Simulation summary

According to PET-OMat-S (machine-learned potential), Co<sub>2</sub>Cu<sub>2</sub>Ni (P3m1) (+1.5% uniaxial deformation along [0001]) has a volume of 11.3 A^3/atom.
According to revTPSS, 4H-SiC (P63mc) (started as P63mc (form 1)) (remark: doubtful: it includes the strain energy of another functional's geometry) has a relative energy E<sub>rel</sub> (reference: R3m structure) of -0.30 meV/atom.
According to PBEsol, Pb2ZrRuO6 (Fm-3m) has an electronic density of states near the Fermi level (within about 0.2 eV) of 0.304 states/eV per atom, a spin polarization near the Fermi level of -73.41 % and a largest on-site spin moment of 1.361 μ_B.
At the LDA level, Co3CdN (Pm-3m) (no spin) (remark: doubtful: it includes the strain energy of another functional's geometry) shows a total energy with respect to the ferromagnetically initialised solution of -6.11 meV per Co atom.
According to PBE, C<sub>2</sub>Ge<sub>5</sub>Sn<sub>3</sub> (Imm2) ((001) in-plane biaxial strain of +3%, no out-of-plane cell relaxation) (remark: doubtful: the k-mesh, or the interpolation on it, may be too coarse) has an electronic density of states near the Fermi level (within about 0.2 eV) of 0.196 states/eV per atom.
According to PBEsol, CrO<sub>6</sub>W (P2<sub>1</sub>) has a volume of 13.0 A^3/atom.
According to WC, Ge<sub>2</sub>N<sub>2</sub>O (Cc) (+0.5% uniaxial deformation along [010]) has a harmonic average of the effective mass of holes over crystal directions of 1.998 m₀.
At the LDA level, CrCl2 (Pnn2) shows a volume of 19.1 A^3/atom. As measured, CrCl2 (Pnnm) has a volume of 22.88 Å³/atom (diffraction).
At the PBEsol level, CaLiSn<sub>2</sub> (F-43m) shows a volume of 25.4 A^3/atom.
According to PBEsol, O<sub>3</sub>RuSr (Pnma) has an electronic density of states near the Fermi level (within about 0.4 eV) of 0.496 states/eV per atom, a spin polarization near the Fermi level of -26.58 % and a largest on-site spin moment of 1.024 μ_B. In the lab, it shows an ordered moment of 1.4 μB (for Ru, at a low temperature, by neutron diffraction, on a powder).
According to PBE0, antifluorite Rb<sub>2</sub>Se has a calculated E<sub>gap</sub> of 3.57 eV.
According to MACE-MPA-0 (machine-learned potential), Al<sub>3</sub>Eu<sub>2</sub>Zn (R-3m) has a polycrystalline shear modulus in the Voigt-Reuss-Hill approximation of 45.33 GPa, a Young's modulus (Voigt–Reuss–Hill average) of 105.2 GPa, a C<sub>11</sub> of 112.5 GPa, a C<sub>12</sub> of 20.44 GPa, a C<sub>13</sub> of 21.95 GPa and a C<sub>33</sub> of 110.5 GPa.
According to rSCAN, Cs<sub>2</sub>F<sub>3</sub>Rb (I4/mmm) has a calculated lowest direct band-gap energy E<sub>dir</sub> of 5.933 eV.
According to PBE, C<sub>5</sub>HfMo<sub>2</sub>Ta<sub>2</sub> (C2/m) ([100], [010] shear strain component = +4.5%) has an electronic density of states near the Fermi level (within about 0.2 eV) of 0.315 states/eV per atom, an elastic strain energy of 17.27 meV/atom and a shearing stress (τ) of 11.01 GPa.
According to TPSS, AgCuNiSn (F-43m) (remark: doubtful: it includes the strain energy of another functional's geometry) has an E<sub>f</sub> of 0.11 eV atom⁻¹.
At the HSE06@PBE level, a sheet of GaTe shows an IP of 5.25 eV.
According to MACE-MPA-0 (machine-learned potential), Ru<sub>2</sub>Si<sub>3</sub>WZr<sub>3</sub> (Amm2) ((100) in-plane biaxial strain of +1.5%, no out-of-plane cell relaxation) has an elastic strain energy of 9.569 meV/atom and an average of the two in-plane principal stresses (tension taken as positive) of 6.069 GPa.
According to PBE, WTi2VSi4 (Pmm2) (-2.25% biaxial strain in the (001) plane) has a volume of 14.2 A^3/atom.
According to rev-vdW-DF2, O<sub>6</sub>PbV<sub>2</sub> (C2/m) ((001) in-plane biaxial strain of +1.5%, no out-of-plane cell relaxation) has an average nearest-neighbor distance of 1.809 angstrom, a shortest V–neighbor distance in the first coordination shell of 1.647 angstrom and a longest V bond length in the first coordination shell of 1.695 angstrom.
At the r²SCAN level, KLaZr2O6 (Imm2) (remark: doubtful: it includes the strain energy of another functional's geometry) shows an E<sub>f</sub> of -3.53 eV atom⁻¹.
At the r²SCAN level, wurtzite CdS (P63mc) (at 3 GPa) shows a volume of 24.2 A^3/atom. Experiment gives CdS (P63mc) at ambient pressure a volume of 25.12 Å³/atom (diffraction).
At the PBEsol level, AgBSi (P6<sub>3</sub>/mmc) (at 2.5 GPa) shows an electronic density of states near the Fermi level (within about 0.2 eV) of 0.148 states/eV per atom.
At the rSCAN level, HfWCN (P3m1) shows an E<sub>f</sub> of -0.74 eV atom⁻¹.
According to HSE06@PBE, Al<sub>2</sub>LaO<sub>6</sub>Y (I-42m) (+1.6% strain along [100], no Poisson relaxation) has a calculated E<sub>gap</sub> of 5.47 eV.